DFT results

Crystal & Space group & experiment & Method & Volume [Å³/atom] \\
\hline
MnRuAl & P3m1 & - & DFT (r2SCAN) & 13 \\
BaTiS$_3$ & P6$_3$mc & BaTiS3 (P63/mmc): volume 22.92 Å³/atom (diffraction) & r²SCAN+rVV10 & 23 \\
CrOsO$_4$ & P2$_1$/c & - & r²SCAN+U & 10 \\
Co$_4$Fe$_3$Cr$_5$S$_{16}$ & P2 & - & DFT (r2SCAN) & 17 \\
Na$_5$LiO$_2$S & P4/mmm & - & r²SCANh & 18 \\
Ho2SeS2 & C2 & - & r²SCAN+rVV10 & 26 \\
Hf$_2$WB$_6$ & R-3m & - & DFT (PBE) & 10 \\
Mn$_2$NiSn$_6$ & I4/m & - & DFT (r2SCAN) & 20 \\
LuNi$_4$P$_2$ & P4$_2$/mnm & - & DFT (r2SCAN) & 12 \\
Na$_2$MgC$_4$ & P-4m2 & - & DFT (r2SCAN) & 21 \\
TbRhSb & P6$_3$mc & - & DFT (r2SCAN) & 22 \\
AcCuMgS$_3$ & Cmcm & - & HSEsol & 21 \\
GdNiP & P-6m2 & - & DFT (r2SCAN) & 17 \\
Hf2Nb2O9 & R-3m & - & DFT (PBE) & 25 \\
LuAl$_2$SbTe$_6$ & Pm & - & r²SCAN+D3 & 33 \\
Heusler Fe$_2$TiSb & - & - & DFT (r2SCAN) & 14 \\
LaTaRu$_4$Ge$_3$ & I4mm & - & DFT (r2SCAN) & 17 \\
Li5TlS4 & P-4m2 & - & DFT (r2SCAN) & 19 \\
Na$_3$MgNbO$_5$ & C2 & - & DFT (r2SCAN) & 11 \\
LiTiOF$_3$ & Cc & - & DFT (r2SCAN) & 11 \\
Ta$_{11}$W$_3$Pt$_2$Se$_2$ & P4mm & - & r²SCAN+rVV10 & 18 \\
KTiBr$_3$ & Pnma & - & r²SCAN+rVV10 & 29 \\
Eu4BrCl6F & Pmn21 & - & r²SCAN+rVV10 & 24 \\
CsVI3 & P63/mmc & volume 38.72 Å³/atom (diffraction) & DFT (r2SCAN) & 40 \\
L10 MnPd & P4/mmm & volume 14.84 Å³/atom (diffraction) & DFT (PBE) & 15 \\
CO$_2$ & Cmce & CO2 (Pa-3): volume 14.82 Å³/atom (150 K, diffraction) & r²SCAN+rVV10 & 13 \\
MnPtO$_3$ & Imm2 & - & DFT (r2SCAN) & 11 \\
alpha-NaSbS$_2$ & - & NaSbS2 (P-1): volume 23.95 Å³/atom (diffraction) & DFT (PBE) & 25 \\
rhombohedral Ba$_2$BiSbO$_6$ & - & volume 15.66 Å³/atom (diffraction) & r²SCANh & 16 \\
Li$_2$RbF$_3$ & Pbcn, #60 & - & DFT (r2SCAN) & 13 \\
LiBiSe$_2$ & R-3m & - & r²SCAN+rVV10 & 24 \\
KMgAs & P4/nmm & - & DFT (r2SCAN) & 27 \\